First-principles data

- GeMn<sub>2</sub>Pt (space group P4/mmm): r2SCAN maximum atomic magnetic moment μ<sub>max</sub> 3.87 μB, saturation magnetisation μ_0M_s 0.00 T, absolute value of the spin polarization at E<sub>F</sub> 0.0 %, min(E<sub>non</sub>-FM) − E<sub>FM</sub> -123.3 meV per magnetic atom
- eta-Mn<sub>3</sub>N<sub>2</sub> (space group I4/mmm): r2SCAN maximum atomic magnetic moment μ<sub>max</sub> 3.39 μB, saturation magnetisation μ_0M_s 0.00 T, absolute value of the spin polarization at E<sub>F</sub> 0.0 %, min(E<sub>non</sub>-FM) − E<sub>FM</sub> -263 meV per magnetic atom; vs lab value: ordered moment 3.4 μB (for Mn, 11 K, neutron powder diffraction)
- CsO<sub>3</sub>Ru (space group P-6m2): r2SCAN maximum atomic magnetic moment μ<sub>max</sub> 1.05 μB, saturation magnetisation μ_0M_s 0.00 T, min(E<sub>non</sub>-FM) − E<sub>FM</sub> -148.6 meV per magnetic atom
- Sc2Mn2Co3Ni (space group P-4m2): r2SCAN maximum atomic magnetic moment μ<sub>max</sub> 3.45 μB, saturation magnetisation μ_0M_s 1.02 T, absolute value of the spin polarization at E<sub>F</sub> 32 %, min(E<sub>non</sub>-FM) − E<sub>FM</sub> 62 meV per magnetic atom
- Cs<sub>4</sub>CuO<sub>4</sub> (space group P4<sub>2</sub>/nmc): r2SCAN maximum atomic magnetic moment μ<sub>max</sub> 0.99 μB, saturation magnetisation μ_0M_s 0.16 T, min(E<sub>non</sub>-FM) − E<sub>FM</sub> 1 meV per magnetic atom
- LiMn3Pd2Sb3 (space group I-4m2): PBE maximum atomic magnetic moment μ<sub>max</sub> 4.03 μB, saturation magnetisation μ_0M_s 0.84 T, absolute value of the spin polarization at E<sub>F</sub> 44 %, min(E<sub>non</sub>-FM) − E<sub>FM</sub> 32 meV per magnetic atom
- Li<sub>2</sub>NNi (space group P6/mmm): r2SCAN maximum atomic magnetic moment μ<sub>max</sub> 0.53 μB, saturation magnetisation μ_0M_s 0.00 T, absolute value of the spin polarization at E<sub>F</sub> 0.0 %, min(E<sub>non</sub>-FM) − E<sub>FM</sub> -33.8 meV per magnetic atom
- CoMnPRu (space group P4/nmm): r2SCAN maximum atomic magnetic moment μ<sub>max</sub> 3.36 μB, saturation magnetisation μ_0M_s 1.23 T, absolute value of the spin polarization at E<sub>F</sub> 100 %, min(E<sub>non</sub>-FM) − E<sub>FM</sub> 66 meV per magnetic atom
- Ca<sub>2</sub>Cl<sub>3</sub>MnP (space group P3m1): r2SCAN maximum atomic magnetic moment μ<sub>max</sub> 3.87 μB, saturation magnetisation μ_0M_s 0.00 T, min(E<sub>non</sub>-FM) − E<sub>FM</sub> -388 meV per magnetic atom
- Ca<sub>2</sub>Ge<sub>2</sub>LaSi<sub>2</sub> (space group P-4m2): r2SCAN maximum atomic magnetic moment μ<sub>max</sub> 0.03 μB, saturation magnetisation μ_0M_s 0.02 T, absolute value of the spin polarization at E<sub>F</sub> 11 %
- spinel Cr<sub>2</sub>S<sub>4</sub>Zn: r2SCAN+rVV10 maximum atomic magnetic moment μ<sub>max</sub> 2.76 μB, saturation magnetisation μ_0M_s 0.57 T, min(E<sub>non</sub>-FM) − E<sub>FM</sub> 0.0 meV per magnetic atom; vs lab value: saturation moment per atom 0.8571 μB (single crystal, in a saturating field, 1.5 K, pulsed-field magnetisation)
- LuZr2B2 (space group P63/mmc): r2SCAN maximum atomic magnetic moment μ<sub>max</sub> 0.31 μB, saturation magnetisation μ_0M_s 0.15 T, absolute value of the spin polarization at E<sub>F</sub> 26 %, min(E<sub>non</sub>-FM) − E<sub>FM</sub> 1.1 meV per magnetic atom
- BaCoS<sub>2</sub> (space group P2<sub>1</sub>/m): r2SCAN maximum atomic magnetic moment μ<sub>max</sub> 2.22 μB, saturation magnetisation μ_0M_s 0.00 T, min(E<sub>non</sub>-FM) − E<sub>FM</sub> -133 meV per magnetic atom; vs lab value: BaCoS2 (P4/nmm): ordered moment 3 μB (for Co, roughly, by neutron diffraction, on a powder)
- Ba<sub>2</sub>Na<sub>3</sub>Se<sub>8</sub>V<sub>2</sub> (space group P2): r2SCAN maximum atomic magnetic moment μ<sub>max</sub> 0.98 μB, saturation magnetisation μ_0M_s 0.03 T, absolute value of the spin polarization at E<sub>F</sub> 100 %, min(E<sub>non</sub>-FM) − E<sub>FM</sub> 1 meV per magnetic atom
- NpCm<sub>2</sub>O<sub>5</sub> (space group R-3m): r2SCAN maximum atomic magnetic moment μ<sub>max</sub> 6.32 μB, saturation magnetisation μ_0M_s 0.00 T, min(E<sub>non</sub>-FM) − E<sub>FM</sub> -16 meV per magnetic atom
- AsEuLi (space group Pnma): r2SCAN maximum atomic magnetic moment μ<sub>max</sub> 6.86 μB, saturation magnetisation μ_0M_s 1.24 T, absolute value of the spin polarization at E<sub>F</sub> 100 %, min(E<sub>non</sub>-FM) − E<sub>FM</sub> 15 meV per magnetic atom